DFT results

Q: What does PBEsol give for orthorhombic LaCo4Si (Cmmm, No. 65)?
A: The reflectivity at 589 nm is 58.14 %, the real refractive index (589 nm) is 2.655, the extinction coefficient k at 589 nm is 3.466, the real refractive index (193 nm) is 1.552 and the extinction coefficient k at 193 nm is 1.885.

Q: What does r2SCAN0 give for orthorhombic Mg2Cd2ZnS5 (Imm2, No. 44)?
A: The reflectivity at 589 nm is 12.46 %, the real refractive index (589 nm) is 2.091, the extinction coefficient k at 589 nm is 0.000, the real refractive index (193 nm) is 2.618 and the extinction coefficient k at 193 nm is 0.746.

Q: What does M11 give for orthorhombic ScAl4N5 (Immm, No. 71) ((001) plane strained biaxially by -3.6%)?
A: The reflectivity at 589 nm is 9.790 %, the real refractive index (589 nm) is 1.911, the extinction coefficient k at 589 nm is 0.000, the real refractive index (193 nm) is 2.029 and the extinction coefficient k at 193 nm is 0.000.
Experiment gives Al0.8Sc0.2N (wurtzite, P63mc) a refractive index of 2.124 (film, at 1550 nm, in the basal plane, prism coupling).

Q: What does TM give for NbSn2S3Se3 (R3) (at 6 GPa)?
A: The reflectivity at 589 nm is 35.02 %, the real refractive index (589 nm) is 3.156, the extinction coefficient k at 589 nm is 1.467, the real refractive index (193 nm) is 1.851 and the extinction coefficient k at 193 nm is 2.384.

Q: What does PBEsol give for Ir8Ni (I4/mmm) (+1% biaxial strain in the (110) plane)?
A: The reflectivity at 589 nm is 76.80 %, the real refractive index (589 nm) is 2.756, the extinction coefficient k at 589 nm is 5.780, the real refractive index (193 nm) is 0.941 and the extinction coefficient k at 193 nm is 1.961.

Task: estimate the PBEsol result for tetragonal In2Ga2AsSb3 (P4mm, No. 99).
Answer: reflectivity at 589 nm 80.79 %, real refractive index (589 nm) 2.138, extinction coefficient k at 589 nm 5.888, real refractive index (193 nm) 0.647 and extinction coefficient k at 193 nm 2.184

Task: estimate the SCAN result for orthorhombic AlB3N3P (Amm2, No. 38) (remark: doubtful).
Answer: reflectivity at 589 nm 10.46 %, real refractive index (589 nm) 1.888 and extinction coefficient k at 589 nm 0.308

Task: estimate the r²SCAN result for trigonal WTi2S6 (P-31m, No. 162).
Answer: reflectivity at 589 nm 46.04 %, real refractive index (589 nm) 3.144, extinction coefficient k at 589 nm 2.477, real refractive index (193 nm) 1.680 and extinction coefficient k at 193 nm 1.637

Task: estimate the PBEsol result for AgNiS2 (P63/mmc) (+0.75% biaxial strain in the (0001) plane).
Answer: reflectivity at 589 nm 51.04 %, real refractive index (589 nm) 2.777, extinction coefficient k at 589 nm 2.902, real refractive index (193 nm) 1.532 and extinction coefficient k at 193 nm 0.955

Task: estimate the r²SCAN result for Pt4Ag3Sn (I4/mmm) (+2.4% biaxial strain in the (110) plane).
Answer: reflectivity at 589 nm 58.91 %, real refractive index (589 nm) 2.567, extinction coefficient k at 589 nm 3.502 and extinction coefficient k at 193 nm 1.671

Task: estimate the r²SCAN result for CrRhNi2 (F222) (+1.2% biaxial strain in the (001) plane) (remark: doubtful).
Answer: reflectivity at 589 nm 63.76 %, real refractive index (589 nm) 2.942, extinction coefficient k at 589 nm 4.115, real refractive index (193 nm) 0.848 and extinction coefficient k at 193 nm 2.132

Q: What does LAK give for hexagonal SrTl2P2 (P6_3/mmc, No. 194)?
A: The reflectivity at 589 nm is 42.40 %, the real refractive index (589 nm) is 3.616, the extinction coefficient k at 589 nm is 1.950, the real refractive index (193 nm) is 1.042 and the extinction coefficient k at 193 nm is 2.115.

Task: estimate the r²SCAN result for Zr2WSi2 (P4/mbm) (+2.4% biaxial strain in the (001) plane).
Answer: reflectivity at 589 nm 49.71 %, extinction coefficient k at 589 nm 2.750, real refractive index (193 nm) 2.312 and extinction coefficient k at 193 nm 2.389

Q: What does PBEsol give for AgCuTeO4 (I-4)?
A: The reflectivity at 589 nm is 15.14 %, the real refractive index (589 nm) is 1.823, the real refractive index (193 nm) is 1.715 and the extinction coefficient k at 193 nm is 1.049.

Task: estimate the PBEsol result for ScAl2B6 (P6/mmm).
Answer: reflectivity at 589 nm 43.46 %, real refractive index (589 nm) 3.062, extinction coefficient k at 589 nm 2.272, real refractive index (193 nm) 2.175 and extinction coefficient k at 193 nm 2.719

Task: estimate the PBEsol result for orthorhombic Mg3YTe4 (Cmmm, No. 65) ((001) plane strained biaxially by +2%).
Answer: reflectivity at 589 nm 26.44 %, real refractive index (589 nm) 3.095, extinction coefficient k at 589 nm 0.248, real refractive index (193 nm) 1.185 and extinction coefficient k at 193 nm 2.187